Calculated properties

- Ta2W4Mo3 in I4mm: r²SCAN density 15.81 g/cm^3, ΔE vs. competing phases 2 meV per atom, cohesive energy (E_coh) 7.30 eV atom⁻¹, D(E_F) 0.43 per eV per atom
- Co8AlTi3TcSi16O51 in P1: r²SCAN+U+rVV10 (remark: the magnetic order is undecided) net magnetic moment μ 0.23 μ_B/atom
- KLi₆Ti₈B₂₄ (potassium lithium titanium boride) in P6/mmm, no. 191: r²SCAN bulk modulus B_0 91 GPa
- C1 Li25 N23 Zr12 in Cm, no. 8: HSE06 calculated electronic band gap E_g with SOC included 2.43 eV
- LiNb6O12 in P-1: r²SCAN bulk modulus B_0 216 GPa
- N7 Pa5 Te3 in P4/nmm, no. 129: r²SCAN density 9.62 g/cm^3, ΔE vs. competing phases -3 meV per atom, cohesive energy (E_coh) 6.54 eV atom⁻¹, D(E_F) 0.12 per eV per atom
- (0001) K1 N16 Si8 Ti1 W3 surface in P6̄m2, no. 187: r²SCAN specific surface energy 0.28 J m⁻²
- Al2 As1 Cu3 P12 Si5 Zn1 in I4̄, no. 82, neutral Cu vacancy (V_Cu): r²SCAN ΔM_tot per vacancy 0.00 Bohr magnetons
- Sr₂PtTiO₆ (strontium platinum titanium oxide) in P2₁/c, no. 14: r²SCAN net magnetic moment μ 0.00 μ_B/atom
- MgIn₂Te₄ (magnesium indium telluride) in P4̄2c, no. 112: r²SCAN+rVV10 average volume per atom 35.2 Å^3/atom
- In6 O18 Te1 W2 in P321, no. 150: r²SCAN E_form -1.90 eV atom⁻¹
- (310) C1 Cd1 N2 surface in I4̄2d, no. 122: r²SCAN specific surface energy 0.52 J m⁻²
- Rh-Ti-Ga compound Rh₂TiGa in C2/m, no. 12: r²SCAN density 9.53 g/cm^3, ΔE vs. competing phases 67 meV per atom, cohesive energy (E_coh) 5.49 eV atom⁻¹, D(E_F) 0.26 per eV per atom
- (100) ordered In₀.₈₇₅Ga₀.₁₂₅P surface in F4̄3m, no. 216: r²SCAN+rVV10 specific surface energy 1.11 J m⁻²
- F1 Ge4 O31 Rh1 Sn11 in Fmm2, no. 42: r²SCAN calculated electronic band gap E_g with SOC included 0.36 eV
- Ba2 F1 N3 O1 in C2/c, no. 15: r²SCAN+rVV10 density 4.48 g/cm^3, ΔE vs. competing phases 7 meV per atom, cohesive energy (E_coh) 5.11 eV atom⁻¹
- Mn2Co2NiSb2 in Pmn21: r²SCAN net magnetic moment μ 1.43 μ_B/atom
- (100) tetragonal Pt₃Al surface in P4/mbm, no. 127: r²SCAN vacuum work function 5.05 eV
- Li₂Zn₅TiS₈ (lithium zinc titanium sulfide) in P4̄, no. 81, (110)-oriented surface: r²SCAN specific surface energy 0.65 J m⁻²
- Ni(BF4)F in P4/n, (100) surface: r²SCAN+U+rVV10 specific surface energy 0.50 J m⁻²
- Pd-Pt-Cu compound Pd₂PtCu₄ in R3̄m, no. 166, (0001)-oriented surface, slab: large: r²SCAN adsorption energy E_ads of F at the r2SCAN level 0.69 eV
- B14 O1 in R3m, no. 160, neutral B vacancy (V_B), B-rich conditions: r²SCAN defect formation energy -1.44 eV
- Pb₂ThO₄ (lead thorium oxide) in I4/mmm, no. 139, element: O, temperature: 1200, vacancies: 2: PET-MAD corrected by r²SCAN+U, by classical dynamics (remark: from a line fitted to a curved Arrhenius plot) activation energy of oxygen self-diffusion with 2% vacancies on the oxygen sublattice from molecular dynamics with a DFT-corrected interatomic potential 0.56 eV
- AgAu₁₈Al₁₇S₃₆ (silver gold aluminum sulfide) in P3̄m1, no. 164: B3LYP average volume per atom 20.6 Å^3/atom
- O6 Te1 Y2 in P4₂/mnm, no. 136: r²SCAN average volume per atom 13.6 Å^3/atom; vs experiment: O6 Te1 Y2 (P212121): volume = 13.08 Å³/atom (293 K, diffraction)
- LiTiTa₃N₅ (lithium titanium tantalum nitride) in C2/m, no. 12, (150)-oriented surface: r²SCAN specific surface energy 2.29 J m⁻²
- Ge1 O6 Sr1 Te1 in P312, no. 149: r²SCAN average volume per atom 13.5 Å^3/atom; vs experiment: volume = 13.34 Å³/atom (diffraction)
- Y-Pd-Ga compound Y₄PdGa₁₂ in Im3̄m, no. 229, (100)-oriented surface: r²SCAN specific surface energy 1.18 J m⁻²
- Mg2RuH6 in Fm-3m: r²SCAN density 3.59 g/cm^3, ΔE vs. competing phases -94 meV per atom, cohesive energy (E_coh) 3.04 eV atom⁻¹
- La4Ta2O11 in P42/n: HSE06 calculated bandgap 5.37 eV
- Al4 O12 Sr7 Te1 in P4/mmm, no. 123: DD-r²SCANH with spin-orbit coupling calculated bandgap 2.26 eV
- Tl₂Rh₂O₇ (thallium rhodium oxide) in Fd3̄m, no. 227: r²SCAN bulk modulus B_0 189 GPa